| Formula | Symmetry | Case | Functional | Result | lab value |
|---|---|---|---|---|---|
| Mn2OSe | Fdd2 | - | r2SCAN | lattice constant a 7.202 Å; lattice constant b 7.316 Å; lattice constant c 10.62 Å; density 4.863 g/cm³; mean distance to the nearest neighbour 2.147 Å | - |
| Bi2Ti4O11 | C2/m | - | HSE06 | lattice constant a 14.71 Å; lattice constant b 3.760 Å; lattice constant c 10.16 Å; density 6.325 g/cm³; mean distance to the nearest neighbour 1.933 Å; β of the conventional cell 132.8 ° | Bi2Ti4O11 (C2/c): density 6.1 g/cm³ (single crystal, pycnometric) |
| NaZn2GaO4 | I-42m, tetragonal | (110) plane strained biaxially by -1% | r2SCAN | lattice constant a 4.833 Å; lattice constant c 8.300 Å; density 4.925 g/cm³; mean distance to the nearest neighbour 1.926 Å; shortest distance from Zn to its first shell of neighbours 1.978 Å; longest distance from Zn to its first shell of neighbours 1.984 Å | - |
| Ni2AuGa | P4/mmm, tetragonal | - | r2SCAN | lattice constant a 3.804 Å; lattice constant c 3.571 Å; density 12.34 g/cm³; mean distance to the nearest neighbour 2.609 Å | - |
| Fr2CuAgTiS4 | C222 | -1% uniaxial strain along [010] | r2SCAN | lattice constant a 6.098 Å; lattice constant b 14.09 Å; lattice constant c 5.731 Å; density 5.351 g/cm³; mean distance to the nearest neighbour 2.616 Å; shortest distance from S to its first shell of neighbours 2.286 Å | - |
| InAl4PAs4 | R3m | +1.5% uniaxial strain along [0001] | r2SCAN | lattice constant a 4.031 Å; lattice constant c 50.39 Å; density 3.888 g/cm³; mean distance to the nearest neighbour 2.461 Å; shortest distance from P to its first shell of neighbours 2.396 Å; longest distance from P to its first shell of neighbours 2.444 Å | - |
| Pt2Mo-type VNi2 | Immm | - | r2SCAN | lattice constant a 2.503 Å; lattice constant b 3.531 Å; lattice constant c 7.537 Å; density 8.394 g/cm³; mean distance to the nearest neighbour 2.494 Å; shortest distance from Ni to its first shell of neighbours 2.491 Å | a = 2.559, b = 3.549, c = 7.641 Å (diffraction, on the paper's own axes) |
| LaAg2Zn2 | Fmmm, orthorhombic | - | PBEsol | lattice constant a 6.037 Å; lattice constant b 6.044 Å; lattice constant c 11.00 Å; density 8.031 g/cm³; mean distance to the nearest neighbour 2.690 Å; mean distance from Zn to its 5 nearest neighbours 2.589 Å | - |